{"compound": "Ga1 N2 Y1", "space_group": "R-3m", "method": "PBEsol", "mean atomic volume [Å^3/atom]": 11.8}
{"compound": "Ag1 Cr1 Dy1 O4", "space_group": "P4/nmm", "method": "PBE+U", "mean atomic volume [Å^3/atom]": 12.5}
{"compound": "ordered Cd0.25Zn0.25Hg0.5Te", "space_group": "P-42m", "system": "under uniaxial strain of +1% in the [001] direction", "method": "CHGNet 0.3.0 (machine-learned potential)", "mean atomic volume [Å^3/atom]": 34.9}
{"compound": "Ni3 Pd1 Si4", "space_group": "Pm", "system": "+2% biaxial strain parallel to (100)", "method": "PBE", "mean atomic volume [Å^3/atom]": 13.2}
{"compound": "wurtzite aluminum antimonide", "space_group": "P63mc", "method": "PET-OMAD-S (machine-learned potential)", "mean atomic volume [Å^3/atom]": 29.1, "experiment": "AlSb (F-43m): volume 28.86 Å³/atom (diffraction)"}
{"compound": "CuPt-ordered Ga0.5Al0.5As", "method": "PW91", "mean atomic volume [Å^3/atom]": 23.7}
{"compound": "ordered Cd0.25Zn0.75Te", "space_group": "Amm2", "system": "under uniaxial strain of +0.8% in the [001] direction", "method": "PET-MAD-S 1.6 (machine-learned potential)", "mean atomic volume [Å^3/atom]": 30.2}
{"compound": "HfTiTa2N4", "space_group": "P2/m", "method": "optB88-vdW", "mean atomic volume [Å^3/atom]": 10.8}
{"compound": "Mo3 S8 V1", "space_group": "Imm2", "method": "PBE+D3(BJ)", "mean atomic volume [Å^3/atom]": 17.0}
{"compound": "PbSnSeTe", "space_group": "P4/mmm", "system": "at 1 GPa", "method": "PET-OMat-S (machine-learned potential)", "mean atomic volume [Å^3/atom]": 31.1}
{"compound": "FeB-type zirconium monosilicide", "system": "+1.5% biaxial strain parallel to (010)", "method": "PET-OMAD-S (machine-learned potential)", "mean atomic volume [Å^3/atom]": 17.6, "experiment": "unstrained ZrSi (Pnma): volume 17.41 Å³/atom (diffraction)"}
{"compound": "Hf1 N8 Ru1 Zr6", "space_group": "P2/m", "method": "PBEsol", "mean atomic volume [Å^3/atom]": 11.5}
{"compound": "SiIn", "space_group": "Fm-3m", "method": "PET-OMAD-S (machine-learned potential)", "mean atomic volume [Å^3/atom]": 21.5}
{"compound": "Cd2 Hg1 S2 Se1", "space_group": "P3m1", "method": "vdW-DF-cx", "mean atomic volume [Å^3/atom]": 26.9}
{"compound": "YAl2", "space_group": "Fd-3m", "method": "r2SCAN", "mean atomic volume [Å^3/atom]": 20.2}
{"compound": "ordered Sn0.4375Ge0.1875Si0.375", "space_group": "Pm", "system": "+3% biaxial strain parallel to (010)", "method": "PET-MAD-S 1.6 (machine-learned potential)", "mean atomic volume [Å^3/atom]": 27.9}
{"compound": "Co3 Fe1 Mn1 Ni3", "space_group": "R-3m", "method": "MEAM (force field)", "mean atomic volume [Å^3/atom]": 11.2}
{"compound": "Ni2 Si2 Y1", "space_group": "I4/mmm", "system": "under 8 GPa pressure", "method": "PBEsol", "mean atomic volume [Å^3/atom]": 13.9, "experiment": "Ni2 Si2 Y1 (I4/mmm) at ambient pressure: volume 14.97 Å³/atom (diffraction)"}
{"compound": "L10 VIr", "space_group": "P4/mmm", "system": "-0.75% biaxial strain parallel to (001)", "method": "PBE", "mean atomic volume [Å^3/atom]": 13.8, "experiment": "unstrained VIr (P4/mmm): volume 13.79 Å³/atom (diffraction)"}
{"compound": "ordered TiSi0.5Ge0.5", "space_group": "Pmma", "system": "+2% biaxial strain parallel to (010)", "method": "r2SCAN", "mean atomic volume [Å^3/atom]": 17.7}
{"compound": "ordered Ge0.5Si2.5N4", "space_group": "Pm", "system": "+0.75% biaxial strain parallel to (001)", "method": "PBEsol", "mean atomic volume [Å^3/atom]": 10.9}
{"compound": "Cl6 Mn1 Si1", "space_group": "R3", "method": "LDA", "mean atomic volume [Å^3/atom]": 20.9}
{"compound": "alpha-gallium(III) oxide", "system": "under uniaxial strain of +1.5% in the [1-100] direction", "method": "MACE-MPA-0 (machine-learned potential)", "mean atomic volume [Å^3/atom]": 10.0, "experiment": "unstrained Ga2O3 (C2/m): volume 10.44 Å³/atom (273 K, diffraction)"}
{"compound": "Al3 Co1 Ir1 Ni1", "space_group": "P3m1", "method": "LDA", "mean atomic volume [Å^3/atom]": 12.0}